Calculations on Hf2YRbO6 (#123) (on the lattice of KYHf2O6) with PBE yield a mean nearest-neighbor separation of 2.199 Å and a mean bond length between the Rb site and its 12 nearest neighbours of 3.061 Å.
Calculations on In5P3As2 (R3m) (+1% uniaxial strain along [0001]) with SevenNet-0 (machine-learned potential) yield a strain-induced change in total energy of 0.574 meV per atom and an axial stress under uniaxial loading (tensile positive) of 0.671 GPa.
With PBE, we obtain for Cd2PbSSe2 (#164) an incompressibility of 58 GPa.
With PBEsol, we obtain for NbTiSiGe (#47) (+2% uniaxial strain along [001]) a volume of 15.5 Å3/atom.
Calculations on HfAl2MgO6 (#155) with PBEsol yield a volume of 9.4 Å3/atom.
With PBE, we obtain for WNb2HfN4 (#25) (+0.5% biaxial strain in the (001) plane) a DOS within ~0.2 eV of EF of 0.196 states/eV per atom.
Calculations on rock-salt NaCl (#225) (+2% uniaxial strain along [001], other dimensions held) with PBEsol (remark: without LO-TO splitting) yield a highest Γ-point phonon frequency of 173 cm-1. Experimentally, NaCl (Fm-3m) has a highest zone-centre phonon of 164 cm⁻¹ (film, far-infrared transmission).
Calculations on rock-salt PbTe (#225) (-1% uniaxial strain along [001]) with GFN1-xTB (tight binding) yield a strain-induced change in total energy of 3.126 meV per atom and an axial stress under uniaxial loading (tensile positive) of -3.387 GPa.
Calculations on AlB2N2P (#8) with HSE06 yield a calculated bandgap of 2.26 eV.
Calculations on Sn2ZrBa3O9 (#123) (+2.4% biaxial strain in the (001) plane) with PBE0@PBE yield a calculated bandgap of 3.21 eV.
With PBEsol, we obtain for ZnCd5S5Se (#157) a volume of 24.2 Å3/atom.
Calculations on ordered Sc0.875Al0.125N (#12) (+1.5% uniaxial strain along [010], other dimensions held) with PBEsol yield a mean nearest-neighbor separation of 2.193 Å, a shortest N–neighbor distance in the first coordination shell of 2.163 Å and a maximum first-shell N–neighbour separation r_max of 2.285 Å.
Calculations on InNaO (P4/mmm) (-1.2% biaxial strain in the (001) plane) with PBE+rVV10L yield a DOS within ~0.2 eV of EF of 0.221 states/eV per atom, a mean Fermi velocity ⟨vF⟩ of 5.577 10⁵ m/s, a strain-induced change in total energy of 1.765 meV per atom and an average of the two in-plane principal stresses (tension taken as positive) of -1.211 GPa.
With Stillinger-Weber (force field), we obtain for ordered CdS0.5Te0.5 (#115) (+1.5% biaxial strain in the (110) plane) a volume of 29.6 Å3/atom.
With rVV10, we obtain for YBr (#164) (remark: doubtful: the cell is unstable against strain in DFT) a c44 of 6.63 GPa and a Poisson's ratio (Voigt–Reuss–Hill average) of 0.350.
Calculations on wurtzite ZnS (-1.5% biaxial strain in the (0001) plane) with PBE yield a static dielectric constant κ of 9.0. When unstrained ZnS (β, F-43m) is measured, the static permittivity is 8.3.
Calculations on ordered Sn0.375Ge0.0625Si0.5625 (#160) with PET-MAD-S 1.6 (machine-learned potential) yield an E_form of 0.14 eV atom⁻¹.
With GW (G0W0@PBE), we obtain for Al2GaYN4 (#6) a calculated direct gap Eg,dir of 3.846 eV.
With MACE-MPA-0 (machine-learned potential), we obtain for Al2AgCo (#123) an incompressibility of 140 GPa.
Calculations on 2H-WSe2 (-1.5% biaxial strain in the (0001) plane) with HSE06@PBE yield a calculated bandgap of 1.29 eV. When unstrained WSe2 (layer-type, P63/mmc) is measured, the band gap is 1.2 eV.
Calculations on a freestanding sheet of Y2S3 with HSE06@PBE yield an electron affinity of 4.18 eV.
Calculations on GaYN2 (#166) with LAK yield a volume of 12.3 Å3/atom.
Calculations on BaHg2Si2Se7 (Pc) (+2% biaxial strain in the (001) plane) with PBEsol yield a maximum first-shell Hg–neighbour separation r_max of 2.686 Å and an out-of-plane strain normal to (001) of -1.774 %.
Calculations on AlSc2N3 (#139) (-2.4% biaxial strain in the (110) plane) with PBE yield a volume of 10.3 Å3/atom.